{"formula": "Ni3Co4Al", "sg": "P4/mmm", "xc": "rev-vdW-DF2+SOC", "magnetic moment [μB/atom]": 0.93}
{"formula": "Si", "sg": "C2/m", "case": "+3.6% biaxial strain parallel to (010), zero out-of-plane strain", "xc": "GFN1-xTB (tight binding)", "remark": "doubtful", "effective mass of electrons [m₀]": 0.39, "lab value": "unstrained Si (phase not stated): electron mass = 0.19 m_e (light electrons (smaller of two masses))"}
{"formula": "LaNiO₆Br", "sg": "P312", "xc": "DFT-PBEsol", "remark": "not the ground state; doubtful: two programs disagree under PBEsol", "ΔEf [eV/atom]": -1.05}
{"formula": "Ca8Co", "sg": "Fm-3m", "case": "+0.75% uniaxial strain along [110]", "xc": "DFT-PBEsol", "calculated energy gap [eV]": 0.00}
{"formula": "Ca₂Ir₄InGe₃ (calcium iridium indium germanide)", "sg": "P4̄m2", "xc": "mBEEF", "calculated energy gap [eV]": 0.00}
{"formula": "Ba₃Mg₂Cu₂As₄ (barium magnesium copper arsenide)", "sg": "P3̄m1", "case": "lattice fixed to that of Ba₃Mg₂Cu₂Sb₄", "xc": "PBE0", "calculated energy gap [eV]": 1.26}
{"formula": "ordered Rb₀.₅Na₂.₅As", "sg": "Immm", "xc": "hybrid DFT (HSE06)", "volume per atom [Å³/atom]": 32.1}
{"formula": "IrNi₃Ag₄ intermetallic", "sg": "R3m", "xc": "PBEsol+DMFT", "long-time d-shell moment in the paramagnet (maximum over sites) [μB]": 0.504, "maximum equal-time d-shell moment [μB]": 1.033, "quasiparticle mass renormalization": 2.407}
{"formula": "MgMnMo₂O₈ (magnesium manganese molybdenum oxide)", "sg": "P2", "case": "ε_biax = +1% in the (010) plane", "xc": "hybrid DFT (HSE06)", "calculated energy gap [eV]": 2.65}
{"formula": "ordered Zr₀.₇₅Ti₀.₂₅Se₂", "sg": "Cmmm", "case": "uniaxial strain ε = -1.5% along [010]", "xc": "hybrid DFT (HSE06)", "calculated minimum direct energy gap [eV]": 0.510, "E_strained − E_unstrained [meV/atom]": 2.559, "uniaxial stress (tension positive) [GPa]": -2.056}
{"formula": "K₂LaYO₄ (potassium lanthanum yttrium oxide)", "sg": "P2/m", "xc": "DFT (r2SCAN)", "volume per atom [Å³/atom]": 17.3}
{"formula": "Gd3SnS", "sg": "Pm-3m", "xc": "MACE-MPA-0 (machine-learned potential)", "lowest q = 0 optical phonon frequency ν_opt (minus sign if imaginary) [cm⁻¹]": 49.68}
{"formula": "Pd₂NiSi₂ (palladium nickel silicide)", "sg": "P3m1", "xc": "DFT-PBEsol", "DOS near EF (about ±0.2 eV) [states/eV per atom]": 0.651}
{"formula": "Rb₂Sb₂TeSe₃", "sg": "P1", "xc": "DFT-PBEsol", "remark": "doubtful", "harmonic mean of the directional hole effective masses [m₀]": 1.690}
{"formula": "SbAs", "sg": "Pmma", "case": "Pmma order with 33% unlike pairs", "xc": "rev-vdW-DF2", "volume per atom [Å³/atom]": 26.9, "lab value": "SbAs (R-3m): volume = 25.35 Å³/atom (diffraction)"}
{"formula": "SrCaPb intermetallic", "sg": "Pnma", "case": "+2.4% [010]/[001] shear strain", "xc": "DFT (r2SCAN)", "effective mass of electrons [m₀]": 0.26}
{"formula": "Sn₃HgSTe₃", "sg": "R3m", "xc": "DFT (r2SCAN)", "DOS near EF (about ±0.2 eV) [states/eV per atom]": 0.256}
{"formula": "RuSe4", "sg": "C2/m", "xc": "optB86b-vdW", "remark": "doubtful: it includes the strain energy of another functional's geometry", "ΔEf [eV/atom]": -0.15}
{"formula": "Cr₅Ru₃ intermetallic", "sg": "Cmmm", "xc": "mTASK", "remark": "doubtful", "magnetic moment [μB/atom]": 1.77}
{"formula": "Bi₂O₅ (bismuth oxide)", "sg": "C2/c", "case": "lattice fixed to that of Sb₂O₅", "xc": "DFT (r2SCAN)", "remark": "doubtful: the gap is so narrow that the bands may be crossed or inverted", "calculated energy gap [eV]": 0.05}
{"formula": "ReFeCoGe (rhenium iron cobalt germanide)", "sg": "F4̄3m", "xc": "TM", "volume per atom [Å³/atom]": 12.3}
{"formula": "ordered CdS₀.₅Se₀.₅", "sg": "P3m1", "xc": "DFT (LDA)", "remark": "doubtful: it includes the strain energy of another functional's geometry", "ΔEf [eV/atom]": -0.58}
{"formula": "In₃GaP₃As", "sg": "Amm2", "xc": "DFT (r2SCAN)", "calculated minimum direct energy gap [eV]": 0.574}
{"formula": "Hf₂ZrGeS₈", "sg": "Cmmm", "xc": "rSCAN", "DOS near EF (about ±0.4 eV) [states/eV per atom]": 0.198}